Computed values

crystal & symmetry & system & method & remark & result & observed \\
\hline
marcasite-type osmium ditelluride & - & - & HSE06 & - & calculated band-gap energy 1.13 eV & - \\
In5N2P3 & Cm & - & SevenNet-l3i5 (machine-learned potential) & - & E_form -0.02 eV per atom & - \\
NbMoSe4 & R3m & neutral Nb interstitial, periodic cell with 24 atoms & rVV10 & doubtful: the average over energy may be far from the value at the Fermi level itself, and can even change the other way & DOS within ~0.4 eV of EF 0.490 states/eV per atom & - \\
zircon-type ScVO4 & I41/amd & Pt substituting for Sc, 1 in 6 & HSE06 & - & calculated maximum gap around the Fermi energy 2.459 eV; calculated ε(lowest unoccupied) − ε(highest occupied) 2.459 eV; net spin magnetic moment per cell 1 μB; largest local spin magnetic moment μ_spin 0.593 μB & undoped ScVO4 (I41/amd): optical gap = 3.49 eV (77 K, lowest band of the luminescence excitation spectrum) \\
HfZr2TiS8 & C222 & - & rMS-RPBEl & - & atomic volume 23.9 Å³/atom & - \\
ordered CdSe0.25Te0.75 & Pc & Bi-on-Te substitution (site 2 of 3), 1-in-12 replacement & BLYP & doubtful: it includes the strain energy of another functional's geometry & ΔE_sub 1.72 eV & - \\
Pd13Cu3 & Amm2 & neutral C at an interstitial site, supercell of 32 atoms, under palladium-rich conditions & r²SCAN+D3(BJ) & - & energy of formation 0.50 eV & - \\
ilmenite-type MgGeO3 & R-3 & - & vdW-DF-cx & doubtful: it includes the strain energy of another functional's geometry & E_form -2.30 eV per atom & MgGeO3 (phase not stated): formation enthalpy = -1208.3 kJ/mol (298 K) \\
NbW3Si8 & P4/mmm & As-on-Si substitution (site 4 of 4), 1-in-32 replacement & HSE06 & - & DOS within ~0.4 eV of EF 0.150 states/eV per atom & - \\
tetraberyllium boride (Be4B) & P4/nmm & neutral B on the Be site (11-fold site), periodic cell with 40 atoms & HSE06 & - & DOS within ~0.4 eV of EF 0.083 states/eV per atom & - \\
Co2PdNi & P-6m2 & Ga-on-Ni substitution, 12.5% Ga-doped & PBEsol & - & DOS within ~0.4 eV of EF 1.066 states/eV per atom; DOS spin polarization near EF -59.91 %; net spin magnetic moment per cell 33.43 μB; largest local spin magnetic moment μ_spin 1.815 μB & - \\
silver metaborate (AgBO2) & C2/m & Si-on-B substitution, 1-in-8 replacement & PBEsol+D3(BJ) & doubtful: it includes the strain energy of another functional's geometry & ΔE_sub 1.65 eV & - \\
zirconium trisulfide (ZrS3) & P21/m & Ga-on-Zr substitution, 1-in-8 replacement & DSH & doubtful & calculated maximum gap around the Fermi energy 1.098 eV & undoped ZrS3 (P21/m): optical gap = 2.0 eV (rounded literature value) \\
AgGaP2S6 & C2 & atomically thin sheet, layer number N = 1 & HSE06+D3 & - & calculated minimum direct band gap 2.741 eV; mh* (harmonic average over directions) 0.971 m0 & - \\
Y3FeAg & - & (010) film, about 8 Å thick (on the ordered crystal's own axes), with Zn for the outermost Ag & r2SCAN & - & calculated band-gap energy 0.00 eV & - \\
Cu2SO5 & C2/m & - & vdW-DF-C09 & doubtful: it includes the strain energy of another functional's geometry & E_form -0.99 eV per atom & formation enthalpy = -917 kJ/mol (powder, 298.15 K, HCl solution calorimetry) \\
Y5Ni2As & Fmmm & neutral vacant Ni site, periodic cell with 32 atoms & r2SCAN & - & average outward breathing displacement of the defect's nearest neighbours 0.046 Å; maximum displacement of a host atom from its unrelaxed position 0.120 Å & - \\
AlB2P2As & I-4m2 & - & PET-OMAD-S+D3(BJ) (machine-learned potential) & - & E_form -0.17 eV per atom & - \\
TaRh3 & P63/mmc & - & HISS & - & DOS within ~0.2 eV of EF 0.483 states/eV per atom & - \\
Ag4AlGa3Se8 & P1 & - & LDA & - & average electron effective mass 0.07 m0 & - \\
molybdenum trioxide-II & - & Pd-on-Mo substitution, 1-in-8 replacement & LDA & - & net spin magnetic moment per cell 2 μB; largest local spin magnetic moment μ_spin 0.761 μB & - \\
ordered Sn0.4Si0.1Ge0.5 & Cm & In-on-Sn substitution (site 2 of 4), 1-in-12 replacement & HSE06 & - & ΔE_sub 0.29 eV & - \\
Zr4MnRh3 & P4/mmm & Hf-on-Zr substitution (8-fold site), 1-in-16 replacement & HSE06 & - & DOS within ~0.4 eV of EF 0.515 states/eV per atom & - \\
cesium bromodiiodide (CsI2Br) & Pnma & (0 0 1) surface plane, 14.5 Å thick layer & HSEsol & - & EA 3.85 eV & - \\